DFT results

crystal, space group, case, method, remark, result, experiment
Rh3Ge2Se2, R-3m, -, r2SCAN, -, calculated bandgap 0.00 eV, -
Pb2SeTe, Pm, "+3% biaxial strain in the (010) plane, other dimensions held", PBE, doubtful, m_e* 0.26 m₀, -
CaCd3Zn2S6, P3m1, -, LDA, doubtful: it includes the strain energy of another functional's geometry, formation energy per atom -0.91 eV atom⁻¹, -
Al4TeSeS2, P3m1, -, PBE+D3(BJ), -, lowest zone-centre optic mode frequency (negative when imaginary) 25.35 cm-1, -
ScP2S4Cl, P4/mmm, -, LDA, -, "near-Fermi-level density of states (DOS, window half-width ≈ 0.2 eV) 0.290 states/eV per atom", -
TiTaNi2Al4, Pmm2, [001]–[010] shear strain: +2.25%, revTPSS, -, density of states at the Fermi energy 0.647 states/eV per atom, -
TaVSi4, P2, biaxially strained by -1% in the (100) plane, LDA, -, lattice parameter along the a axis 4.614 Å; b 12.68 Å; cell parameter along the c axis 4.582 Å; ρ_calc 7.338 g/cm³; avg. NN distance r_NN 2.464 Å; smallest first-neighbour distance of silicon 2.415 Å, -
Cu2ScGaO4, P-3m1, -, HSEsol, -, calculated bandgap 2.24 eV, -
InAl2P3, Imm2, -, HSE06@PBE, -, calculated direct band gap 2.356 eV, -
Ag3Sb, P-6m2, -1% biaxial strain in the (0001) plane, PBE, doubtful, "near-Fermi-level density of states (DOS, window half-width ≈ 0.2 eV) 0.326 states/eV per atom; mean magnitude of the group velocity on the Fermi surface 10.13 10⁵ m/s", -
YTaO4, P-4m2, -, GW (G0W0 from PBE), -, calculated direct band gap 4.238 eV, "YTaO4 (C2/c): optical gap 5.0 eV (single crystal, absorption edge from Tauc plots of polarized transmittance)"
MgGa2GeN4, Pmm2, -, PET-MAD-S 1.6 (machine-learned potential), -, bulk modulus B 162 GPa, -